According to GGA-PBE, Al3P2As (P3m1) (-2.4% biaxial strain parallel to (0001), zero out-of-plane strain) has a theoretical minimum direct band gap of 2.389 eV.
According to r2SCAN+D3(BJ)-ATM, BaZrS3 (P63/mmc) (remark: doubtful: the gap is so narrow that the bands may be crossed or inverted) has a theoretical minimum direct band gap of 0.044 eV. In the lab, BaZrS3 (perovskite, Pnma) shows a band gap of 1.73 eV (direct, UV-Vis and photoluminescence).
According to LDA, RbSO2F (P21/m) has a theoretical minimum direct band gap of 4.053 eV.
At the HSE06@PBE level, Mo2S2SeTe (P3m1) (-1.5% biaxial strain in the (0001) plane) shows a theoretical minimum direct band gap of 1.734 eV.
At the HSE06@PBE level, a sheet of ZrSn3S4Se4 shows a theoretical minimum direct band gap of 1.524 eV.
At the HSEsol level, La2ScBiO6 (Fm-3m) shows a theoretical minimum direct band gap of 1.927 eV.
According to TASK, MgZnTe2 (R3m) has a theoretical minimum direct band gap of 2.839 eV.
At the PBE0 level, Al2PAs (P3m1) shows a theoretical minimum direct band gap of 3.409 eV.
According to GW (G₀W₀@PBE), Ta2O5 (Cmmm) has a theoretical minimum direct band gap of 4.007 eV. Experiment gives Ta2O5 (Amm2) a band gap of 4.0 eV (powder, diffuse reflectance).
At the LDA level, Pb3Zn3TeS2Se3 (P31m) (constrained to the Hg3Zn3TeS2Se3 lattice) shows a theoretical minimum direct band gap of 0.796 eV.
According to HSE06@PBE, K3Cl2Br (I4/mmm) has a theoretical minimum direct band gap of 5.964 eV.
According to B3LYP, ScIn2AlO6 (R3) has a theoretical minimum direct band gap of 5.031 eV.
According to GW (G₀W₀@PBE), B3NP2 (Imm2) has a theoretical minimum direct band gap of 1.896 eV.
At the GGA-PBEsol level, half-Heusler TiNiSi shows a theoretical minimum direct band gap of 1.293 eV.
According to PBE+D3(BJ), KLaSn2O6 (P4/mmm) (+3% uniaxial strain along [001], other dimensions held) has a theoretical minimum direct band gap of 1.444 eV.
According to PBE+D3(BJ), In6Te2Se3S (Cm) (-1.5% (010) biaxial strain) has a theoretical minimum direct band gap of 0.319 eV.